tetragonal In2ZnAl3 [P4/mmm, #123] / DFT (r2SCAN) / volume 19.2 A^3/atom
GeSiCSn [R3m] / hybrid DFT (HSE06) / volume 18.4 A^3/atom
ZnCdSe2 [P4/mmm] / WC / volume 20.9 A^3/atom
rhombohedral AgLi3Cl4 [R3m, #160], +2% isotropic strain within the (0001) plane / DFT (PBEsol) / volume 21.9 A^3/atom
Sr2PbO4-type SnCd2O4, -1.2% isotropic strain within the (100) plane / DFT (r2SCAN) / volume 12.5 A^3/atom [measured: unstrained SnCd2O4 (Pbam): volume 12.51 Å³/atom (diffraction)]
triclinic CdAgKSeS [P-1, #2] / DFT (r2SCAN) / volume 27.8 A^3/atom
Rb2SrCd2S4 [C2/m] / DFT (r2SCAN) / volume 29.0 A^3/atom
orthorhombic ZnAg5 [Pmmm, #47] / GAM / volume 18.6 A^3/atom